First-principles data

Mn3Co5 (No. 25) (biaxially strained by +1.5% in the (001) plane) was studied in r2SCAN meta-GGA, where its density of states within about 0.2 eV of the Fermi energy equals 1.102 states/eV per atom, its spin polarisation in the vicinity of the Fermi level equals -18.25 % and its largest local spin magnetic moment μ_spin equals 3.123 μ_B.
K2AgF3 (P-3m1) was studied in DFT (PBEsol), where its lowest optical phonon frequency at Γ (imaginary shown as negative) equals 73.04 cm^-1, its mean electronic dielectric constant ε∞ equals 2.485 and its directionally averaged long-wavelength refractive index equals 1.576.
Within DFT (PBEsol), KGdSSe (No. 160) is found to have a mean atomic volume of 27 Å3/atom.
Within HSE06 hybrid DFT, Mg2CdZnTe4 (C2) is found to have a mean atomic volume of 33 Å3/atom.
Within HSE06+D3(BJ), C12H16Cl2AuN4O2 (No. 2) (biaxially strained by -1.6% in the (001) plane) (remark: doubtful: the average over energy may be far from the value at the Fermi level itself, and can even change the other way) is found to have a density of states within about 0.4 eV of the Fermi energy of 0.065 states/eV per atom.
VAu3 (No. 221) was studied in r2SCAN meta-GGA, where its magnetization M equals 0.9 μB/atom.
Within rVV10, C5H6N2O4 (No. 2) (under an applied pressure of 3 GPa) (remark: doubtful) is found to have an electron band mass of 2.61 mₑ.
Within PBEsol+DMFT, C4H14Br2CoN2O6 (No. 14) is found to have a largest long-lived d-shell local moment in the paramagnetic state of 2.866 μ_B and a maximum equal-time d-shell moment of 2.889 μ_B.
Within HSE06 hybrid DFT, cubic lead(II) zirconate is found to have a calculated band gap Eg of 3.5 eV.
Within TASK, half-Heusler TiPtGe (No. 216) is found to have an electron band mass of 0.58 mₑ.
Au3Cu3P2S8 (No. 1) (lattice parameters set to Ag3Cu3P2S8 values) was studied in r2SCAN meta-GGA, where its electron band mass equals 0.35 mₑ.
In experiments on HgO (Imm2), the volume is 16.13 Å³/atom (diffraction). rock-salt mercury monoxide (No. 225) (NaCl-type starting structure) was studied in DFT-LDA, where its mean atomic volume equals 14 Å3/atom.
Sc2S2Te (No. 71) was studied in r2SCAN meta-GGA, where its mean atomic volume equals 25 Å3/atom.
TiZnIn2 (P4/mmm) was studied in LDA (VWN), where its density of states within about 0.2 eV of the Fermi energy equals 0.339 states/eV per atom and its average Fermi velocity equals 5.767 10⁵ m/s.
Within PBEsol+DMFT, Sr2Mn4Si3Ge (No. 38) is found to have a largest long-lived d-shell local moment in the paramagnetic state of 2.090 μ_B and a maximum equal-time d-shell moment of 2.702 μ_B.
BaCaMnO4 (No. 107) (+0.5% uniaxial strain parallel to [001]) was studied in r2SCAN meta-GGA, where its magnetization M equals 0.0 μB/atom.